DFT results

| Formula | Space group | Case | Method | Remark | Result | measured |
|---|---|---|---|---|---|---|
| InScYN₃ | - | (010) slab, ~7 Å thick, indexed on the ordered crystal's axes, outermost Y replaced by Ga | PBE | - | electron affinity 4.24 eV | - |
| Ge3Sn2SiN8 | Pm | - | PBE | - | calculated band gap 1.24 eV | - |
| NiPd₂Co | Pmmm | (110) surface plane, slab thickness = 6.4 Å | PET-OMat-S (machine-learned potential) | doubtful: the cells may differ in a second way, such as a distortion that only some of them made, so their differences needn't come from the stated change | surface energy 1.56 J/m2 | - |
| FeCrAs₂ | Pmc2₁ | - | LDA | doubtful | density of states within about 0.2 eV of the Fermi level 1.669 states/eV per atom | - |
| Ga₂Tl₂TeSe₃ | Fmm2 | - | PW91 | doubtful: it includes the strain energy of another functional's geometry | formation energy -0.49 eV/atom | - |
| MoPt2-type Ni₂V | - | (100) surface plane, slab thickness = 6.3 Å | MEAM (force field) | - | surface energy 2.41 J/m2 | - |
| 3C-SiC | F-43m | (110) surface, 10.8 Å film, hydrogen-capped | HSE06@PBE | - | ionization potential 5.67 eV | - |
| orthorhombic Ag₂SO₄ | Fddd | (010) surface plane, slab thickness = 11.3 Å | r2SCAN | - | surface energy 0.38 J/m2 | - |
| bcc Ta | - | (110) surface plane, slab thickness = 11.6 Å | PBEsol | - | density of states within about 0.2 eV of the Fermi level 1.330 states/eV per atom | - |
| chalcopyrite ZnGeP₂ | - | - | PBEsol | - | volume 19.7 Å³/atom | volume 20.05 Å³/atom (diffraction) |
| BiNaS₂ | R3̄m | (112̄0) surface plane, slab thickness = 4.1 Å | HSE06@PBE | - | calculated smallest direct gap 3.307 eV | BiNaS2 (alloy, Fm-3m): band gap 1.4 eV (nanostructure, optical absorption) |
| Cu3PS4 | Pmn21 | neutral Cu vacancy (site 1 of 2), 32-atom cell | PBE | - | mean outward shift of the defect site's first shell of neighbours -0.060 Å; largest shift of a host atom 0.119 Å | - |
| rock-salt PbS | - | - | TPSS | - | volume 26.7 Å³/atom | volume 25.98 Å³/atom (200 K, diffraction) |
| Al₂AsBi | P3m1 | (112̄0) surface plane, slab thickness = 10.7 Å | B3LYP | - | calculated band gap 1.75 eV | - |
| TaVC | P3m1 | (11-20) surface, 4.5 Å film | r2SCAN | - | work function 3.68 eV | - |
| Sn₂CdBeP₄ | I4̄ | (100) surface plane, slab thickness = 8.5 Å | HSE06@PBE | - | ionization potential 5.14 eV | - |